{"formula": "Mo₂NbW", "sg": "Cmm2", "case": "-3% uniaxial strain parallel to [100]", "xc": "PBE", "lattice constant a [Å]": 3.097, "lattice constant b [Å]": 4.565, "lattice constant c [Å]": 9.134, "density [g/cm³]": 12.06, "mean distance to the nearest neighbour [Å]": 2.721, "shortest distance from Nb to its first shell of neighbours [Å]": 2.758}
{"formula": "Au₅Sn", "sg": "R32", "lab value": "a = 5.092, c = 14.333 Å (diffraction), density = 17.08 g/cm³ (ζ', hcp)", "xc": "PBE", "lattice constant a [Å]": 5.161, "lattice constant c [Å]": 14.74, "density [g/cm³]": 16.16, "mean distance to the nearest neighbour [Å]": 2.943}
{"formula": "In2Ga2N3As", "sg": "Pmm2", "xc": "PBEsol", "lattice constant a [Å]": 3.559, "lattice constant b [Å]": 7.069, "lattice constant c [Å]": 5.017, "density [g/cm³]": 6.393, "mean distance to the nearest neighbour [Å]": 2.110, "shortest distance from N to its first shell of neighbours [Å]": 2.032}
{"formula": "Mg5In", "sg": "P-62m", "case": "+1.5% uniaxial strain along [0001]", "xc": "PBE", "lattice constant a [Å]": 5.530, "lattice constant c [Å]": 5.230, "density [g/cm³]": 2.833, "mean distance to the nearest neighbour [Å]": 3.192, "shortest distance from In to its first shell of neighbours [Å]": 3.193, "longest distance from In to its first shell of neighbours [Å]": 3.201}
{"formula": "H₁₂N₆NiO₄", "sg": "C2/m", "case": "+2.4% uniaxial strain parallel to [010]", "lab value": "H12N6NiO4 (C2/m): a = 10.628, b = 6.887, c = 5.974 Å (single crystal, 295 K, single-crystal X-ray diffraction, on the paper's own axes); unstrained H12N6NiO4 (trans, monoclinic, C2/m): density = 1.82 g/cm³ (295 K)", "xc": "r²SCAN+rVV10", "lattice constant a [Å]": 10.38, "lattice constant b [Å]": 6.741, "lattice constant c [Å]": 5.750, "density [g/cm³]": 1.989, "mean distance to the nearest neighbour [Å]": 1.128, "shortest distance from H to its first shell of neighbours [Å]": 1.020}
{"formula": "CHg₂Sr₂Te", "sg": "P6̄", "case": "pressure: 0.5 GPa", "xc": "PBE", "lattice constant a [Å]": 7.971, "lattice constant c [Å]": 8.820, "density [g/cm³]": 7.350, "mean distance to the nearest neighbour [Å]": 2.894, "shortest distance from Te to its first shell of neighbours [Å]": 3.189, "longest distance from Te to its first shell of neighbours [Å]": 3.493}
{"formula": "CoPdSi₂", "sg": "P2₁/m", "case": "+0.75% uniaxial strain parallel to [100]", "xc": "PBE", "lattice constant a [Å]": 5.452, "lattice constant b [Å]": 3.270, "lattice constant c [Å]": 6.001, "density [g/cm³]": 6.878, "mean distance to the nearest neighbour [Å]": 2.329, "shortest distance from Si to its first shell of neighbours [Å]": 2.272}
{"formula": "Cd2TiSnO6", "sg": "R3", "case": "+0.8% biaxial strain in the (0001) plane", "xc": "r2SCAN", "lattice constant a [Å]": 5.431, "lattice constant c [Å]": 14.84, "density [g/cm³]": 6.408, "mean distance to the nearest neighbour [Å]": 2.035, "shortest distance from O to its first shell of neighbours [Å]": 1.924, "longest distance from O to its first shell of neighbours [Å]": 2.407}
{"formula": "Ba₂Sn", "sg": "Pnma", "xc": "PBE", "lattice constant a [Å]": 8.831, "lattice constant b [Å]": 5.692, "lattice constant c [Å]": 10.76, "density [g/cm³]": 4.833, "mean distance to the nearest neighbour [Å]": 3.550}
{"formula": "copper(I) tetrachloroaluminate", "sg": "P2/m", "xc": "PBE+D3(BJ)", "lattice constant a [Å]": 5.750, "lattice constant b [Å]": 3.460, "lattice constant c [Å]": 6.239, "density [g/cm³]": 3.110, "mean distance to the nearest neighbour [Å]": 2.348, "β of the conventional cell [°]": 91.98}
{"formula": "AgAuLi₂Sn₂", "sg": "P6̄m2", "case": "under biaxial strain of +2% in the (0001) plane", "xc": "LDA", "lattice constant a [Å]": 4.725, "lattice constant c [Å]": 5.860, "density [g/cm³]": 8.149, "mean distance to the nearest neighbour [Å]": 2.789, "shortest distance from Sn to its first shell of neighbours [Å]": 2.728, "longest distance from Sn to its first shell of neighbours [Å]": 3.101}
{"formula": "Ge₂Ni₃PtSi₂", "sg": "Pm", "case": "pressure: 1.5 GPa", "xc": "PBE", "lattice constant a [Å]": 5.375, "lattice constant b [Å]": 3.484, "lattice constant c [Å]": 5.838, "density [g/cm³]": 8.697, "mean distance to the nearest neighbour [Å]": 2.348, "shortest distance from Pt to its first shell of neighbours [Å]": 2.369}
{"formula": "FO₇Sb₃", "sg": "Cmmm", "case": "under biaxial strain of -1% in the (010) plane", "xc": "PBE", "lattice constant a [Å]": 6.442, "lattice constant b [Å]": 11.02, "lattice constant c [Å]": 3.794, "density [g/cm³]": 6.119, "mean distance to the nearest neighbour [Å]": 1.974, "shortest distance from O to its first shell of neighbours [Å]": 1.897}
{"formula": "LuV4Sn2", "sg": "Pnnm", "xc": "PBE", "lattice constant a [Å]": 7.572, "lattice constant b [Å]": 7.621, "lattice constant c [Å]": 4.558}
{"formula": "WS3", "sg": "P-421m", "case": "at 1 GPa", "xc": "PBE+D3(BJ)", "lattice constant a [Å]": 10.97, "lattice constant c [Å]": 3.678, "density [g/cm³]": 4.201, "mean distance to the nearest neighbour [Å]": 2.173, "shortest distance from S to its first shell of neighbours [Å]": 2.130, "longest distance from S to its first shell of neighbours [Å]": 2.305}
{"formula": "Al₂O₆PbTi", "sg": "I4̄2m", "case": "pressure: 20 GPa", "xc": "PBE", "lattice constant a [Å]": 5.076, "lattice constant c [Å]": 7.335, "density [g/cm³]": 7.118, "mean distance to the nearest neighbour [Å]": 1.938, "shortest distance from O to its first shell of neighbours [Å]": 1.834, "longest distance from O to its first shell of neighbours [Å]": 1.982}
{"formula": "In2Ga3AlN6", "sg": "Cm", "case": "+1.5% biaxial strain in the (001) plane", "xc": "PBEsol", "lattice constant a [Å]": 12.25, "lattice constant b [Å]": 3.323, "lattice constant c [Å]": 7.773, "density [g/cm³]": 5.986, "mean distance to the nearest neighbour [Å]": 1.968, "shortest distance from Ga to its first shell of neighbours [Å]": 1.931}
{"formula": "HfSnSi2O8", "sg": "I-4m2", "case": "+3% biaxial strain in the (110) plane", "xc": "PBE", "lattice constant a [Å]": 6.615, "lattice constant c [Å]": 6.248, "density [g/cm³]": 5.860, "mean distance to the nearest neighbour [Å]": 1.744, "shortest distance from Sn to its first shell of neighbours [Å]": 2.137, "longest distance from Sn to its first shell of neighbours [Å]": 2.349}
{"formula": "C₂TiVW", "sg": "R3m", "case": "under biaxial strain of +2.4% in the (0001) plane", "xc": "r2SCAN", "lattice constant a [Å]": 3.083, "lattice constant c [Å]": 20.95, "density [g/cm³]": 8.859, "mean distance to the nearest neighbour [Å]": 2.107, "shortest distance from W to its first shell of neighbours [Å]": 2.089, "longest distance from W to its first shell of neighbours [Å]": 2.089}
{"formula": "Gd₂In", "sg": "P6₃/mmc", "lab value": "a = 5.413, c = 6.756 Å (diffraction)", "xc": "PBEsol", "lattice constant a [Å]": 5.357, "lattice constant c [Å]": 6.661, "density [g/cm³]": 8.613, "mean distance to the nearest neighbour [Å]": 3.172}
{"formula": "PbSi3C2Ge2", "sg": "Cmm2", "case": "at 5 GPa", "xc": "r2SCAN", "lattice constant a [Å]": 6.256, "lattice constant b [Å]": 7.803, "lattice constant c [Å]": 5.284, "density [g/cm³]": 5.933, "mean distance to the nearest neighbour [Å]": 2.079, "mean distance from the Pb site to its 2 nearest neighbours [Å]": 2.453}
{"formula": "Ge₃Ti₅", "sg": "P6₃/mcm", "case": "-3% uniaxial strain parallel to [0001]", "lab value": "unstrained Ge3Ti5 (Mn5Si3 type, P63/mcm): a = 7.537, c = 5.223 Å (X-ray diffraction)", "xc": "PBEsol", "lattice constant a [Å]": 7.528, "lattice constant c [Å]": 4.994, "density [g/cm³]": 6.195, "mean distance to the nearest neighbour [Å]": 2.556, "shortest distance from Ge to its first shell of neighbours [Å]": 2.575, "longest distance from Ge to its first shell of neighbours [Å]": 2.994}
{"formula": "Bi₂PbSn", "sg": "R3m", "xc": "PBE", "lattice constant a [Å]": 4.679, "lattice constant c [Å]": 28.62, "density [g/cm³]": 6.829, "mean distance to the nearest neighbour [Å]": 2.991}
{"formula": "Ni₂Pt", "sg": "I4/mmm", "xc": "PBE", "lattice constant a [Å]": 2.682, "lattice constant c [Å]": 10.53, "density [g/cm³]": 13.70, "mean distance to the nearest neighbour [Å]": 2.530, "shortest distance from Ni to its first shell of neighbours [Å]": 2.474, "longest distance from Ni to its first shell of neighbours [Å]": 2.682}
{"formula": "MoSe₄W", "sg": "P6̄m2", "xc": "rev-vdW-DF2", "lattice constant a [Å]": 3.303, "lattice constant c [Å]": 13.06, "density [g/cm³]": 8.013, "mean distance to the nearest neighbour [Å]": 2.543}
{"formula": "HfZrTi2O8", "sg": "C2/m", "case": "-0.75% uniaxial strain along [001]", "xc": "PBE", "lattice constant a [Å]": 9.542, "lattice constant b [Å]": 6.247, "lattice constant c [Å]": 4.715, "density [g/cm³]": 5.830, "mean distance to the nearest neighbour [Å]": 1.999, "shortest distance from Hf to its first shell of neighbours [Å]": 2.067}
{"formula": "Ca₂EuGe₃O₉", "sg": "P1̄", "xc": "PBE+U", "lattice constant a [Å]": 7.444, "lattice constant b [Å]": 7.708, "lattice constant c [Å]": 8.331}
{"formula": "PrAu2Al2", "sg": "P4/nmm", "case": "-0.75% biaxial strain in the (110) plane", "xc": "PBEsol", "lattice constant a [Å]": 4.370, "lattice constant c [Å]": 10.30, "density [g/cm³]": 9.942, "mean distance to the nearest neighbour [Å]": 2.673, "shortest distance from Au to its first shell of neighbours [Å]": 2.468, "longest distance from Au to its first shell of neighbours [Å]": 2.565}
{"formula": "BiMn₂NiO₆", "sg": "Cmcm", "xc": "PBE+U", "lattice constant a [Å]": 7.793, "lattice constant b [Å]": 12.84, "lattice constant c [Å]": 5.280}
{"formula": "KTiOTe", "sg": "Pmm2", "case": "-1% biaxial strain in the (010) plane", "xc": "PBE", "lattice constant a [Å]": 3.576, "lattice constant b [Å]": 4.867, "lattice constant c [Å]": 6.264, "density [g/cm³]": 3.511, "mean distance to the nearest neighbour [Å]": 2.343, "shortest distance from Ti to its first shell of neighbours [Å]": 1.925}
{"formula": "Cd₆SSe₄Te", "sg": "P3m1", "xc": "PBE", "lattice constant a [Å]": 4.399, "lattice constant c [Å]": 21.58, "density [g/cm³]": 5.280, "mean distance to the nearest neighbour [Å]": 2.670}
{"formula": "ClFTi", "sg": "P6₃/mmc", "xc": "LDA", "lattice constant a [Å]": 4.039, "lattice constant c [Å]": 7.748, "density [g/cm³]": 3.103, "mean distance to the nearest neighbour [Å]": 2.069}